First-principles data

| Formula | Space group | System | Theory | Result | lab value |
|---|---|---|---|---|---|
| Y3Ni2Ag3 | P-62m | - | r²SCAN | unit cell dimension a 7.184 angstrom; length of lattice vector c 3.635 angstrom; theoretical density 7.233 g cm⁻³; average nearest-neighbor distance 2.825 angstrom | - |
| Co8NiAg | P3m1 | - | PBEsol | unit cell dimension a 2.509 angstrom; length of lattice vector c 20.27 angstrom; theoretical density 9.584 g cm⁻³; average nearest-neighbor distance 2.419 angstrom | - |
| Zr2TiTe6 | C2/m | - | rev-vdW-DF2 | unit cell dimension a 14.89 angstrom; unit cell dimension b 3.872 angstrom; length of lattice vector c 9.427 angstrom; theoretical density 6.390 g cm⁻³; average nearest-neighbor distance 2.838 angstrom; β (conventional cell) 107.7 deg | - |
| zinc blende mercury(II) selenide | - | - | r²SCAN | unit cell dimension a 6.193 angstrom; theoretical density 7.817 g cm⁻³; average nearest-neighbor distance 2.682 angstrom; distance from selenium to the closest atom in its first coordination shell 2.682 angstrom; longest center-to-vertex distance in the Se coordination polyhedron 2.682 angstrom | a = 6.08 Å (zincblende), density 8.25 g/cm³ (300 K) |
| WNi2 | Cmcm | (001) biaxial strain, ε = -2% | r²SCAN | unit cell dimension a 2.552 angstrom; unit cell dimension b 13.16 angstrom; length of lattice vector c 4.227 angstrom; theoretical density 14.09 g cm⁻³; average nearest-neighbor distance 2.523 angstrom; distance from tungsten to the closest atom in its first coordination shell 2.526 angstrom | - |
| Eu4Pd5P5 | Cmcm | - | PBE+U | unit cell dimension a 4.185 angstrom; unit cell dimension b 31.55 angstrom; length of lattice vector c 8.554 angstrom | - |
| Pd5In | Cmmm | - | r²SCAN | unit cell dimension a 3.958 angstrom; unit cell dimension b 11.78 angstrom; length of lattice vector c 4.030 angstrom; theoretical density 11.43 g cm⁻³; average nearest-neighbor distance 2.778 angstrom; distance from palladium to the closest atom in its first coordination shell 2.766 angstrom | - |
| NbSn4S6Se4 | P3m1 | - | r2SCAN+D3(BJ) | unit cell dimension a 3.668 angstrom; length of lattice vector c 30.23 angstrom; theoretical density 5.072 g cm⁻³; average nearest-neighbor distance 2.596 angstrom; distance from niobium to the closest atom in its first coordination shell 2.523 angstrom; longest center-to-vertex distance in the Nb coordination polyhedron 2.647 angstrom | - |
| In2BiS4 | Imma | - | r²SCAN | unit cell dimension a 7.933 angstrom; unit cell dimension b 8.105 angstrom; length of lattice vector c 11.32 angstrom; theoretical density 5.172 g cm⁻³; average nearest-neighbor distance 2.634 angstrom; distance from sulfur to the closest atom in its first coordination shell 2.574 angstrom | - |
| Mo2Al3 | I4/mmm | -2.4% biaxial strain in the (001) plane | r²SCAN | unit cell dimension a 3.247 angstrom; length of lattice vector c 14.11 angstrom; theoretical density 6.093 g cm⁻³; average nearest-neighbor distance 2.661 angstrom; distance from aluminum to the closest atom in its first coordination shell 2.643 angstrom; longest center-to-vertex distance in the Al coordination polyhedron 2.989 angstrom | - |
| selenium(VI) oxide (SeO3) | P-42_1c | - | r2SCAN+D3(BJ) | unit cell dimension a 9.599 angstrom; length of lattice vector c 5.074 angstrom; theoretical density 3.607 g cm⁻³; average nearest-neighbor distance 1.642 angstrom | a = 9.636, c = 5.28 Å (diffraction), density 3.44 g/cm³ |
| monoclinic CaGe2O5 | - | at p = 4 GPa | r²SCAN | unit cell dimension a 6.470 angstrom; unit cell dimension b 8.754 angstrom; length of lattice vector c 6.820 angstrom; theoretical density 4.943 g cm⁻³; average nearest-neighbor distance 1.832 angstrom; distance from calcium to the closest atom in its first coordination shell 2.284 angstrom | CaGe2O5 (phase not stated) at ambient pressure: density 4.86 g/cm³ |
| aluminium diboride (AlB2) | P6/mmm | - | r²SCAN | unit cell dimension a 2.994 angstrom; length of lattice vector c 3.267 angstrom; theoretical density 3.181 g cm⁻³; average nearest-neighbor distance 1.945 angstrom; distance from boron to the closest atom in its first coordination shell 1.729 angstrom; longest center-to-vertex distance in the B coordination polyhedron 1.729 angstrom | a = 3, c = 3.24 Å (hexagonal), density 3.1 g/cm³ (hexagonal) |
| Zr2Ti2Cr3N7 | R3m | - | PBEsol | unit cell dimension a 3.045 angstrom; length of lattice vector c 50.40 angstrom; theoretical density 6.550 g cm⁻³; average nearest-neighbor distance 2.105 angstrom | - |
| Mn2RuGa | P4/mmm | - | r²SCAN | unit cell dimension a 3.694 angstrom; length of lattice vector c 4.030 angstrom; theoretical density 8.478 g cm⁻³; average nearest-neighbor distance 2.612 angstrom; distance from gallium to the closest atom in its first coordination shell 2.612 angstrom; longest center-to-vertex distance in the Ga coordination polyhedron 2.733 angstrom | - |
| C6H4ClNO | P2_1 | at p = 1 GPa | r2SCAN+D3(BJ) | unit cell dimension a 6.596 angstrom; unit cell dimension b 3.731 angstrom; length of lattice vector c 11.32 angstrom; theoretical density 1.743 g cm⁻³; average nearest-neighbor distance 1.200 angstrom; distance from hydrogen to the closest atom in its first coordination shell 1.078 angstrom | - |
| epsilon-tantalum(III) nitride | P-62m | +2% uniaxial strain parallel to [1-100] | r²SCAN | unit cell dimension a 5.279 angstrom; length of lattice vector c 2.905 angstrom; theoretical density 14.04 g cm⁻³; average nearest-neighbor distance 2.088 angstrom; distance from tantalum to the closest atom in its first coordination shell 2.040 angstrom; longest center-to-vertex distance in the Ta coordination polyhedron 2.181 angstrom | unstrained TaN (hexagonal, P-62m): density 14.36 g/cm³ (theoretical density); unstrained TaN (ε, hexagonal, P-62m): a = 5.191, c = 2.906 Å |
| Sb4As2TeS3 | Cm | +0.8% uniaxial strain parallel to [010] | HSE06+D3 | unit cell dimension a 10.99 angstrom; unit cell dimension b 4.029 angstrom; length of lattice vector c 12.69 angstrom; theoretical density 5.548 g cm⁻³; average nearest-neighbor distance 2.501 angstrom; distance from antimony to the closest atom in its first coordination shell 2.415 angstrom | - |
| GeSi12C | R3m | (0001) biaxial strain, ε = +1% | r²SCAN | unit cell dimension a 3.802 angstrom; length of lattice vector c 64.48 angstrom; theoretical density 2.603 g cm⁻³; average nearest-neighbor distance 2.273 angstrom; distance from silicon to the closest atom in its first coordination shell 1.910 angstrom; longest center-to-vertex distance in the Si coordination polyhedron 2.397 angstrom | - |
| Sc4Ru3Pd | Cmmm | - | r²SCAN | unit cell dimension a 6.440 angstrom; unit cell dimension b 12.86 angstrom; length of lattice vector c 3.225 angstrom; theoretical density 7.331 g cm⁻³; average nearest-neighbor distance 2.763 angstrom | - |
| MnCu2TeO6 | R3 | (0001) biaxial strain, ε = -0.75% | PBEsol | unit cell dimension a 5.148 angstrom; length of lattice vector c 13.43 angstrom; theoretical density 6.556 g cm⁻³; average nearest-neighbor distance 1.934 angstrom; longest center-to-vertex distance in the Mn coordination polyhedron 1.956 angstrom; (0001) out-of-plane strain -0.054 % | - |
| C7H5NO5 | P-1 | - | HSE06+D3 | unit cell dimension a 5.097 angstrom; unit cell dimension b 8.796 angstrom; length of lattice vector c 9.294 angstrom; theoretical density 1.710 g cm⁻³; average nearest-neighbor distance 1.151 angstrom; distance from hydrogen to the closest atom in its first coordination shell 0.986 angstrom | a = 5.125, b = 8.776, c = 9.267 Å (single crystal, 120 K, single-crystal diffraction, on the paper's own axes) |
| Sr2ZrPt3Sb4 | P-4m2 | (001) biaxial strain, ε = +2.4% | r²SCAN | unit cell dimension a 4.725 angstrom; length of lattice vector c 11.13 angstrom; theoretical density 8.947 g cm⁻³; average nearest-neighbor distance 2.889 angstrom; distance from platinum to the closest atom in its first coordination shell 2.693 angstrom; longest center-to-vertex distance in the Pt coordination polyhedron 2.840 angstrom | - |
| Ba2Lu2O5 | Ima2 | - | r²SCAN | unit cell dimension a 16.57 angstrom; unit cell dimension b 6.325 angstrom; length of lattice vector c 6.143 angstrom; theoretical density 7.270 g cm⁻³; average nearest-neighbor distance 2.256 angstrom; distance from barium to the closest atom in its first coordination shell 2.660 angstrom | - |